First-principles data

We ran DFT-LDA on Mn3Na2O8V [R-3m] and found that its mean density of states in a window of roughly ±0.4 eV centred on E_F is 0.548 states/eV per atom, its spin polarization ratio near the Fermi energy is -5.08 % and its maximum site-projected spin moment is 2.619 μB. When RuCo3GeSi3 [R3] (+1.5% biaxial strain in the (0001) plane) is calculated with GGA-PBEsol, the lattice constant a is 6.446 Å, the unit-cell parameter c is 7.829 Å, the density ρ is 7.687 g/cc, the average nearest-neighbor distance is 2.326 Å, the shortest Si–X distance (X in the first shell) is 2.314 Å and the maximum first-shell bond length around silicon is 2.896 Å. We ran SevenNet-0 (machine-learned potential) on BiNi2Sb [P-6m2] (remark: without LO-TO splitting) and found that its highest-frequency Γ mode without LO–TO splitting is 203 cm-1. We ran GGA-PBEsol on Mg2O6SiTi [R3] and found that its mean atomic volume is 9.3 Å^3/atom. When Co3Fe2Ni3 [P4mm] is calculated with GGA-PBEsol, the lattice constant a is 3.488 Å, the unit-cell parameter c is 6.961 Å, the density ρ is 9.108 g/cc and the average nearest-neighbor distance is 2.455 Å. We ran GGA-PBEsol on O4SiTi [Cmmm] and found that its electron effective mass m* is 0.82 m_0. When HgKSb [P6_3mc] is calculated with GGA-PBEsol, the mean atomic volume is 38.7 Å^3/atom. We ran GGA-PBEsol on CrMo4N8Zr3 [P3m1] (+1.6% uniaxial strain along [0001]) (remark: doubtful) and found that its mean density of states in a window of roughly ±0.4 eV centred on E_F is 0.488 states/eV per atom, its energy difference ΔE with respect to the unstrained lattice is 4.745 meV atom⁻¹ and its σ (uniaxial, tension positive) is 9.143 GPa. We ran GGA-PBE on CoMnO6Sn2 [R3] (+3% biaxial strain in the (0001) plane, other dimensions held) (remark: not the ground state; doubtful) and found that its mean density of states in a window of roughly ±0.2 eV centred on E_F is 0.110 states/eV per atom, its spin polarization ratio near the Fermi energy is 35.32 % and its energy difference ΔE with respect to the unstrained lattice is 24.61 meV atom⁻¹. We ran GFN1-xTB (tight binding) on GeHfN8Si4 [I-4] (+1.5% uniaxial strain along [001]) and found that its mean atomic volume is 11.4 Å^3/atom. We ran r²SCAN on alpha-O3W [P4/nmm] and found that its mean atomic volume is 14.0 Å^3/atom. Experimentally, O3W (P4/nmm) has a volume of 13.83 Å³/atom (diffraction). When MgPbSe2 [R3m] is calculated with HSE06@PBE, the theoretical E_g^dir is 2.213 eV. When L11 CuNi (-2% biaxial strain in the (0001) plane) is calculated with DFT-LDA (remark: doubtful), the magnetization M is 0.00 μ_B/atom. We ran MACE-MPA-0 (machine-learned potential) on ordered PdGe0.5Si0.5 [P2_1/m] and found that its lowest optical phonon frequency at Γ (imaginary shown as negative) is 81.34 cm-1. We ran r²SCAN on MgZn [Pm-3m] and found that its mean density of states in a window of roughly ±0.2 eV centred on E_F is 0.295 states/eV per atom and its mean Fermi velocity ⟨v_F⟩ is 13.23 10⁵ m/s. When stannite-type Cu2HgSiTe4 is calculated with SevenNet-0 (machine-learned potential), the mean atomic volume is 28.7 Å^3/atom.